chalcopyrite NaPN2 in I-42d, tetragonal by GGA-PBEsol -> Voigt–Reuss–Hill shear modulus 85.24 GPa, Young's modulus (Voigt–Reuss–Hill average) 211.0 GPa, C11 290.8 GPa, C12 41.45 GPa, C13 99.77 GPa
NiAs-type MgSe in P63/mmc by GGA-PBEsol -> Voigt–Reuss–Hill shear modulus 35.23 GPa, Young's modulus (Voigt–Reuss–Hill average) 89.44 GPa, energy difference ΔE vs. the rock salt (B1) structure 9.47 meV/atom, Voigt-Reuss-Hill Poisson ratio ν_VRH 0.269, polycrystalline P-wave velocity 5.142 km/s
cubic perovskite potassium magnesium hydride by PET-OMAD-S (machine-learned potential) -> Voigt–Reuss–Hill shear modulus 31.84 GPa, Young's modulus (Voigt–Reuss–Hill average) 73.52 GPa, C11 71.94 GPa, C12 17.23 GPa, C44 35.24 GPa, Voigt-Reuss-Hill Poisson ratio ν_VRH 0.154
B1 rubidium fluoride, pressure: 3 GPa by PET-OMAD-S (machine-learned potential) -> Voigt–Reuss–Hill shear modulus 16.89 GPa, Young's modulus (Voigt–Reuss–Hill average) 44.80 GPa, C11 92.52 GPa, C12 18.11 GPa, C44 9.32 GPa, Voigt-Reuss-Hill Poisson ratio ν_VRH 0.326; vs experiment: RbF (Fm-3m) at ambient pressure: shear modulus = 12.7 GPa (single crystal, Voigt-Reuss-Hill average of single-crystal constants), C12 = 14 GPa (295 K), C44 = 9.3 GPa (295 K), Poisson's ratio = 0.276 (298.15 K); RbF (NaCl structure, Fm-3m) at ambient pressure: Young's modulus = 33.35 GPa (polycrystal, 298 K, Voigt-Reuss-Hill average of single-crystal constants, from single-crystal elastic constants), C11 = 55.25 GPa (single crystal, 298 K, adiabatic, ultrasonic)
cubic barium difluoride in Fm-3m, cubic by GGA-PBEsol -> Voigt–Reuss–Hill shear modulus 25.63 GPa, Young's modulus (Voigt–Reuss–Hill average) 67.52 GPa, C11 94.99 GPa, C12 44.94 GPa, C44 26.04 GPa; vs experiment: shear modulus = 25.5 GPa (298 K, ultrasonic pulse superposition), Young's modulus = 65.6 GPa (295 K, Hill average of single-crystal elastic constants), C11 = 91.99 GPa (single crystal, 298 K), C12 = 41.57 GPa (single crystal, 298 K), C44 = 25.4 GPa (300 K)
BaAlSiH in P3m1, -2.4% uniaxial strain along [0001] by GGA-PBEsol -> Voigt–Reuss–Hill shear modulus 43.12 GPa, Young's modulus (Voigt–Reuss–Hill average) 102.8 GPa, C11 140.1 GPa, C12 32.93 GPa, C13 31.06 GPa
InGa3As4 in P-4m2 by GGA-PBEsol -> Voigt–Reuss–Hill shear modulus 36.81 GPa, Young's modulus (Voigt–Reuss–Hill average) 92.74 GPa, C11 119.5 GPa, C12 26.23 GPa, C13 47.13 GPa, C33 99.01 GPa
LuHf2B6 in R-3m by PET-OMAD-S (machine-learned potential) -> Voigt–Reuss–Hill shear modulus 203.1 GPa, Young's modulus (Voigt–Reuss–Hill average) 479.5 GPa, highest Gamma-point phonon wavenumber of the calculated cell 774.8 cm^-1, E_mix (ref. LuB2 and HfB2, both P6/mmm) 0.966 meV/atom, Voigt-Reuss-Hill Poisson ratio ν_VRH 0.181, polycrystalline P-wave velocity 6.896 km/s
Y4SbP3 in Pm-3m by PET-OMAD-S (machine-learned potential) -> Voigt–Reuss–Hill shear modulus 50.53 GPa, Young's modulus (Voigt–Reuss–Hill average) 127.6 GPa, highest Gamma-point phonon wavenumber of the calculated cell 241.0 cm^-1, E_mix (ref. YSb and YP, both Fm-3m) 88.25 meV/atom, Voigt-Reuss-Hill Poisson ratio ν_VRH 0.263, polycrystalline P-wave velocity 5.619 km/s
TaVC in P3m1, trigonal by PET-OMat-S (machine-learned potential) -> Voigt–Reuss–Hill shear modulus 94.79 GPa, Young's modulus (Voigt–Reuss–Hill average) 248.8 GPa, C11 402.3 GPa, C12 122.8 GPa, C13 134.9 GPa, C33 397.5 GPa
YTlS2 in R-3m by PET-OMAD-S (machine-learned potential) -> Voigt–Reuss–Hill shear modulus 27.66 GPa, Young's modulus (Voigt–Reuss–Hill average) 70.08 GPa, C11 88.50 GPa, C12 26.66 GPa, C13 32.96 GPa, C33 88.67 GPa
HgZnSTe in R3m, rhombohedral by GGA-PBEsol -> Voigt–Reuss–Hill shear modulus 20.45 GPa, Young's modulus (Voigt–Reuss–Hill average) 54.55 GPa, C11 86.96 GPa, C12 39.98 GPa, C13 35.50 GPa, C33 96.92 GPa
ordered Sc0.5In0.5N in P4/mmm, tetragonal, under +1.8% shear between [001] and [110] by GGA-PBEsol -> Voigt–Reuss–Hill shear modulus 121.0 GPa, Young's modulus (Voigt–Reuss–Hill average) 300.9 GPa, strain energy per atom 1.562 meV/atom, tangential stress 2.343 GPa, Voigt-Reuss-Hill Poisson ratio ν_VRH 0.243
zinc-blende aluminum monophosphide by GGA-PBEsol -> Voigt–Reuss–Hill shear modulus 45.79 GPa, Young's modulus (Voigt–Reuss–Hill average) 116.9 GPa, C11 128.0 GPa, C12 66.39 GPa, C44 59.70 GPa, highest Gamma-point phonon wavenumber of the calculated cell 434.0 cm^-1
chalcopyrite silver aluminium diselenide by GGA-PBEsol -> Voigt–Reuss–Hill shear modulus 18.28 GPa, Young's modulus (Voigt–Reuss–Hill average) 49.93 GPa, C11 80.57 GPa, C12 54.77 GPa, C13 54.08 GPa
ordered GaP0.5As0.5 in R-3m, rhombohedral by MACE-MPA-0 (machine-learned potential) -> Voigt–Reuss–Hill shear modulus 41.20 GPa, Young's modulus (Voigt–Reuss–Hill average) 106.0 GPa, C11 139.7 GPa, C12 52.93 GPa, C13 60.79 GPa, C33 115.9 GPa